Simulation summary

| crystal | symmetry | system | functional | remark | result | measured |
|---|---|---|---|---|---|---|
| rock-salt scandium nitride | Fm-3m, cubic | neutral lithium at an interstitial site (Li_i), 32-atom cell, N-rich | PET-MAD-S 1.6 (machine-learned potential) | - | defect formation energy 2.45 eV | - |
| trigonal ordered Sn0.5Ge0.5 | P3m1, trigonal | - | DFT (LDA) | - | near-Fermi-level density of states (DOS, window half-width ≈ 0.4 eV) 0.108 states/eV per atom | - |
| cubic ordered CdSe0.75S0.25 | P-43m, cubic | substitutional chlorine on the sulfur site (Cl_S), 1 in 4 | DFT-PBE | - | substitution energy E_sub 0.13 eV | - |
| hexagonal ordered Mg1.5Zn0.5In | P-62m, hexagonal | neutral boron at an interstitial site (B_i), 36-atom cell | RPBE | - | near-Fermi-level density of states (DOS, window half-width ≈ 0.4 eV) 0.393 states/eV per atom | - |
| orthorhombic Ba2 Na3 P3 Sr1 | Amm2, orthorhombic | - | MACE-MPA-0 (machine-learned potential) | - | bulk modulus K 37 GPa | - |
| epsilon-iron(11-20) slab | - | 4.9 Å film | DFT-PBEsol | doubtful | γ_surf 4.08 J/m2 | Fe (Im-3m): mean surface energy = 2.1 J/m² (generally measured just below the melting point) |
| monoclinic Hf1 O8 Ti1 Zr2 | P2, monoclinic | substitutional nitrogen on the oxygen site (N_O) (site 2 of 4), 1 in 32 | r2SCAN+D3(BJ)-ATM | doubtful: it includes the strain energy of another functional's geometry | substitution energy E_sub 5.55 eV | - |
| YCd4SbO4 | P4/mmm | - | MACE-MPA-0 (machine-learned potential) | - | volume per atom 18.7 Å³ per atom | - |
| PtAs2 | Pa-3 | - | PET-OMat-S (machine-learned potential) | - | longitudinal acoustic velocity (polycrystalline average) 4.863 km/s; vt (polycrystal) 2.750 km/s; elastic Debye temperature θD 343.9 K | Debye temperature = 325 K (approximate) |
| W2S3Se | P3m1 | I substituting for S (site 3 of 3), 1 in 12 | rVV10 | - | substitution energy E_sub 2.35 eV | - |
| triclinic ordered Ge0.75Si0.25 | P-1, triclinic | - | DFT-r2SCAN | - | calculated largest energy gap near the Fermi level 0.608 eV; calculated gap between the highest occupied and lowest unoccupied levels 0.608 eV | - |
| SrS | - | (001) film, about 9 Å thick | DFT-PBEsol | - | calculated band-gap energy 2.35 eV | - |
| rutile (titanium dioxide) | - | substitutional tantalum on the titanium site (Ta_Ti), 1 in 8 | DFT-r2SCAN | doubtful | total spin moment per cell 0.382 μB; maximum local spin moment 0.048 μB | - |
| orthorhombic Ge2 Mg6 Si1 | Immm, orthorhombic | - | DFT-PBE | - | lattice parameter along the a axis 4.529 Å; unit cell dimension b 6.389 Å; cell length c 13.56 Å; ρ 2.702 g/cm³; ⟨dNN⟩ 2.761 Å; mean separation ⟨d⟩ between germanium and its 8 closest neighbors 2.774 Å | - |
| rhombohedral B1 In1 Sc3 | R-3m, rhombohedral | substitutional gallium on the boron site (Ga_B), 1 in 7 | DFT-r2SCAN | - | lattice parameter along the a axis 6.692 Å; cell length c 8.184 Å; ⟨d⟩ from the doped site to its 6 NNs 2.549 Å; relative variation of the volume per atom 3.154 % | - |
| PdPt3GeSi3 | Pm | - | DFT-PBE | doubtful: the average over energy may be far from the value at the Fermi level itself, and can even change the other way | near-Fermi-level density of states (DOS, window half-width ≈ 0.4 eV) 0.268 states/eV per atom | - |
| Mg2ZnAl2Si3N8 | Pm | - | DFT-r2SCAN | doubtful: it includes the strain energy of another functional's geometry | alloy formation enthalpy from the Pm parent compounds Zn3Al2Si3N8 and Mg3Al2Si3N8 -1.592 meV atom⁻¹ | - |
| trigonal Al5 Ga1 N5 P1 | P3m1, trigonal | substitutional mercury on the aluminum site (Hg_Al) (site 2 of 5), 1 in 15 | DFT-PBE | - | near-Fermi-level density of states (DOS, window half-width ≈ 0.4 eV) 0.029 states/eV per atom | - |
| CdZrNi2In | Cmmm | - | DFT (LDA) | - | near-Fermi-level density of states (DOS, window half-width ≈ 0.4 eV) 0.616 states/eV per atom | - |
| orthorhombic Al1 Ga3 In1 Sb5 | Imm2, orthorhombic | neutral aluminum antisite on the antimony site (Al_Sb) (site 5 of 5), 30-atom cell, from the pure elements | PET-MAD-S 1.6 (machine-learned potential) | - | defect formation energy 1.69 eV | - |
| zinc-blende gallium antimonide(110) slab | F-43m, cubic | 17.3 Å film | rVV10 | - | ionisation energy 4.54 eV | ionisation energy = 4.91 eV ((110) face) |
| tetragonal SrS2 (strontium disulfide) | I4/mcm, tetragonal | - | DFT-PBEsol | - | calculated largest energy gap near the Fermi level 1.164 eV; calculated gap between the highest occupied and lowest unoccupied levels 1.164 eV | SrS2 (C2/c): band gap = 2.47 eV (nanostructure, diffuse reflectance) |
| Nb3Mo4 | C2/m | (110) surface, 9.2 Å film | DFT-PBE | - | ⟨dNN⟩ 2.625 Å; film thickness measured between the outermost atomic centers 8.292 Å; minimum nearest-neighbour distance 2.501 Å | - |
| cubic BaTiS3 (barium titanium sulfide) | Pm-3m, cubic | - | MACE-MPA-0 (machine-learned potential) | - | volume per atom 22.4 Å³ per atom | BaTiS3 (P63/mmc): volume = 22.92 Å³/atom (diffraction) |